Calculated properties

[PBEsol] SnIr₃Y₃ (space group No. 63): density = 10.83 g/cm³, mean distance to the nearest neighbour = 2.706 Å, lattice constant a = 4.349 Å, lattice constant b = 10.21 Å, lattice constant c = 13.28 Å, mean distance from the Ir site to its first shell of neighbours = 2.552 Å
[PBEsol+DMFT] AlMn₂WB₄ (space group No. 47), lattice fixed to that of CrMn₂AlB₄: largest lasting moment of a d shell in the paramagnet = 0.764 μB, largest instantaneous moment of a d shell = 1.954 μB, mass enhancement of the quasiparticles = 1.986
[HSE06] Ta3Sn (space group Pm-3n), at 8 GPa: calculated band gap = 0.0 eV; vs experiment: Ta3Sn (A15, Pm-3n) at ambient pressure: band gap = 0 eV (a metal, no gap)
[PBEsol] AlCu₃Co₄ (space group No. 8): reflectance at 589 nm = 65.89 %, refractive index at 589 nm = 2.511, extinction coefficient at 589 nm = 4.138, refractive index at 193 nm = 1.277, extinction coefficient at 193 nm = 2.068
[r2SCAN+rVV10] Ru3Si (space group Fm-3m): volume = 13 Å³ per atom
[PET-OMAD-S (machine-learned potential)] ZrHgCuAgS₄ (space group No. 82): shear modulus (Hill average) = 13.70 GPa, Young's modulus (Hill average) = 38.53 GPa, elastic constant C11 = 81.92 GPa, elastic constant C12 = 63.47 GPa, elastic constant C13 = 61.79 GPa, elastic constant C33 = 78.69 GPa
[Tersoff (force field)] C3Si (space group Pmma), +4.5% biaxial strain in the (001) plane, other dimensions held (remark: doubtful: it relaxed to a cell whose proportions differ from the given one's by over 8%): energy relative to the unstrained cell = 216.8 meV/atom, mean in-plane stress, positive in tension = 51.50 GPa
[PBEsol] SnZrSe₂S₂ (space group No. 81): hole mass (harmonic mean over directions) = 1.027 m_e
[MACE-MPA-0 (machine-learned potential)] FeWV₂ (space group No. 225): shear modulus (Hill average) = 85.58 GPa, Young's modulus (Hill average) = 232.0 GPa, elastic constant C11 = 391.4 GPa, elastic constant C12 = 205.8 GPa, elastic constant C44 = 81.09 GPa, Poisson's ratio (Hill average) = 0.355
[optB88-vdW] ZnHgO₂ (space group No. 166), -0.8% isotropic strain within the (101̄0) plane (remark: doubtful: a label or description may not fit the structure that was computed): hole mass (harmonic mean over directions) = 1.208 m_e
[HSE06] silver orthothiophosphate (Ag₃PS₄) (space group No. 31): calculated smallest direct gap = 2.283 eV; vs experiment: optical gap = 2.43 eV (at room temperature, by diffuse reflectance)
[r2SCAN] Pt₂Ag₃Fe₄ (space group No. 44): magnetic moment = 1.4 μB per atom
[PET-MAD-S 1.6 (machine-learned potential)] Al₃BNAs₃ (space group No. 8): lowest optical phonon at the zone centre (negative if imaginary) = 90.02 cm⁻¹
[MGGAC] C2H4Bi4 (space group Cc): electron effective mass = 0.45 electron masses
[PBEsol] ZnSnPb₅Se₇ (space group No. 160), uniaxially strained by +1% along [0001]: energy relative to the unstrained cell = 0.365 meV/atom, uniaxial stress, positive in tension = 0.450 GPa
[HSE06] MgCaRb₂Sb₂ (space group No. 115), uniaxially strained by -0.5% along [001]: electron effective mass = 0.17 electron masses
[r2SCAN-L] PbCsSiO₃F (space group No. 187), lattice fixed to that of CsPbCO₃F: calculated band gap = 3.4 eV
[LDA] Pt₂Re₂Se₅Te₃ (space group No. 156): magnetic moment = 0.2 μB per atom
[PBEsol] Pd₄Pt₂Cu₂Ru (space group No. 44): density of states within about 0.2 eV of the Fermi level = 1.125 states/eV per atom, spin polarisation near the Fermi level = -0.38 %, largest spin moment on one atom = 1.365 μB
[r2SCAN] Mg2ScCrO6 (space group C2/m), on the lattice of Mg2ScMoO6: largest spin moment on one atom = 1.427 μB
[LDA] CS2 (space group P42/mnm), at 1 GPa (remark: doubtful): hole mass (harmonic mean over directions) = 0.739 m_e
[PBEsol] CoCuAl (space group I4mm): density of states within about 0.2 eV of the Fermi level = 0.497 states/eV per atom, mean Fermi velocity = 3.764 10⁵ m/s, shear modulus (Hill average) = 80.51 GPa, Young's modulus (Hill average) = 209.3 GPa, elastic constant C11 = 239.8 GPa, elastic constant C12 = 138.4 GPa
[PBEsol] Fe₂RuCr (space group No. 123), uniaxially strained by +1.6% along [110] (remark: doubtful): density of states within about 0.2 eV of the Fermi level = 1.156 states/eV per atom, mean Fermi velocity = 3.369 10⁵ m/s, spin polarisation near the Fermi level = -30.94 %, largest spin moment on one atom = 1.330 μB, energy relative to the unstrained cell = 3.401 meV/atom, uniaxial stress, positive in tension = 6.016 GPa
[PBEsol+D3(BJ)] Pb₂ZnCdCs₄ (space group No. 12) (remark: doubtful: it includes the strain energy of another functional's geometry): formation energy = -0.1 eV per atom